- orthorhombic TaWMo₄P₆ (Pmm2), +1.6% equibiaxial strain in (010): DFT-PBE average DOS within approximately ±0.4 eV of the Fermi level 0.425 states/eV per atom
- rhombohedral Bi₂RuAlO₆ (R3̄): MACE-MPA-0 (machine-learned potential) shear modulus (VRH average) 46.98 GPa, modulus of elasticity (Hill average) 123.8 GPa, isotropic Poisson ratio (VRH) 0.318, aggregate compressional wave velocity VP 4.464 km/s, transverse acoustic velocity vT in polycrystalline form 2.306 km/s, Debye temperature ΘD from the average sound velocity 335.1 K
- rhombohedral Cs₂ZnSeSO₆ (R3̄m), ordering with R3̄m symmetry, 100% of pairs unlike: PBE+D3(BJ) enthalpy of formation -1.4 eV atom⁻¹
- hexagonal Mg₂PbSi (P6₃/mmc): DFT-r2SCAN average DOS within approximately ±0.2 eV of the Fermi level 0.495 states/eV per atom
- rhombohedral Ba₂OS (R3̄m): r²SCAN+rVV10 (remark: doubtful: it includes the strain energy of another functional's geometry) enthalpy of formation -2.6 eV atom⁻¹
- trigonal In₃Ga₂Al₃N₈ (P3m1), under uniaxial strain of -1.2% in the [112̄0] direction: DFT-PBEsol theoretical band gap 0.5 eV
- cubic Be₂Sc (Fd3̄m), 9 GPa: DFT-PBE (remark: doubtful) average DOS within approximately ±0.2 eV of the Fermi level 0.529 states/eV per atom
- CuO, sheet, on the lattice of SnO: DFT-PBEsol average DOS within approximately ±0.4 eV of the Fermi level 0.441 states/eV per atom
- Ge3C (P-4m2): GFN1-xTB (tight binding) C44 49.79 GPa, isotropic Poisson ratio (VRH) 0.290, empirically estimated Vickers hardness 7.034 GPa, aggregate compressional wave velocity VP 5.496 km/s, transverse acoustic velocity vT in polycrystalline form 2.987 km/s, Debye temperature ΘD from the average sound velocity 376.6 K
- B3Sb2As (Imm2): HSE06@PBE theoretical band gap 1.2 eV
- PbVS3 (P63/mmc): MACE-MPA-0 (machine-learned potential) enthalpy of formation -0.6 eV atom⁻¹
- Mg2ScGa3O8 (R-3m): SevenNet-l3i5 (machine-learned potential) (remark: without LO-TO splitting) maximum zone-center phonon frequency (no LO-TO splitting) 639 cm^-1
- monoclinic RuTaO₄ (P2₁/c): SevenNet-0 (machine-learned potential) bulk modulus K 243 GPa
- tetragonal KLaSn₂O₆ (P4/mmm), under uniaxial strain of -3% in the [001] direction: DFT-PBEsol (remark: doubtful) directionally averaged hole effective mass (harmonic mean) 1.781 m₀
- trigonal TiNbAlC (P3̄m1): DFT (LDA) unit cell dimension a 3.046 Å, lattice parameter c 13.65 Å, crystal density 5.444 g/cm3, mean NN distance 2.297 Å, smallest first-neighbour distance of niobium 2.149 Å, maximum first-shell bond length around niobium 2.149 Å
- orthorhombic Mg₃SnSe₂Te₂ (Pmmm), under uniaxial strain of +2.25% in the [001] direction: DFT-r2SCAN V/N 26 Å^3/atom
- tetragonal SrCa₆Cd (P4/mmm): DFT-PBEsol average DOS within approximately ±0.2 eV of the Fermi level 1.064 states/eV per atom
- zinc-blende SiGe, under +3.38% shear between [110] and [001]: GW (G0W0@PBE) theoretical direct band gap 2.257 eV
- orthorhombic NiAuSn₈ (C222), +1% equibiaxial strain in (001): DFT-PBEsol maximum first-shell bond length around gold 2.907 Å, out-of-plane strain normal to (001) -0.627 %
- orthorhombic MgHgH₃F (Amm2): PET-MAD-S 1.6 (machine-learned potential) enthalpy of formation -0.6 eV atom⁻¹
- monoclinic Ta₃NbO₁₀ (Pm), biaxially strained by +3.6% in the (001) plane, cell otherwise fixed: DFT (LDA) (remark: doubtful) directionally averaged hole effective mass (harmonic mean) 5.262 m₀
- hexagonal GaHfN₂F (P6̄m2): DFT (LDA) (remark: doubtful: it includes the strain energy of another functional's geometry) enthalpy of formation -1.4 eV atom⁻¹
- rhombohedral Al₂PBi (R3̄m), +2.4% equibiaxial strain in (0001): optB88-vdW N(EF) 0.417 states/eV per atom, avg. Fermi velocity vF 9.133 10⁵ m/s
- MnGeO3 (R3c), at 5 GPa: mBJ (remark: not the ground state) theoretical band gap 1.7 eV
- alpha-titanium (P6₃/mmc), -2.4% equibiaxial strain in (0001): EAM (force field) (remark: without LO-TO splitting) maximum zone-center phonon frequency (no LO-TO splitting) 289 cm^-1
- tetragonal Hf₂ZrTiS₈ (P4̄2m): DFT-PBE (remark: doubtful) directionally averaged hole effective mass (harmonic mean) 0.910 m₀
- orthorhombic lithium manganese(III) oxide (Fddd): DFT-PBEsol directionally averaged hole effective mass (harmonic mean) 2.235 m₀, max. atomic spin moment ms 3.427 μ_B [measured: LiMnO2 (Pmmn): ordered moment 3.69 μB (for Mn, at 11 K, by neutron diffraction, on a powder)]
- cubic PbGe (F4̄3m), under uniaxial strain of +1.6% in the [111] direction: DFT (LDA) theoretical band gap 0.0 eV
- tetragonal germanium dioxide, under +2.25% shear between [110] and [001]: DFT-PBEsol theoretical direct band gap 1.563 eV [measured: unstrained GeO2 (rutile, P42/mnm): optical gap 5.35 eV (direct-allowed transition)]
- rhombohedral Ga₂SeTe₂ (R3̄m): rev-vdW-DF2 V/N 25 Å^3/atom
- cubic MnZn (Pm3̄m): DFT (LDA) (remark: doubtful) avg. Fermi velocity vF 2.574 10⁵ m/s
- trigonal In₂NAs (P3m1): revPBE average DOS within approximately ±0.2 eV of the Fermi level 0.183 states/eV per atom, avg. Fermi velocity vF 3.925 10⁵ m/s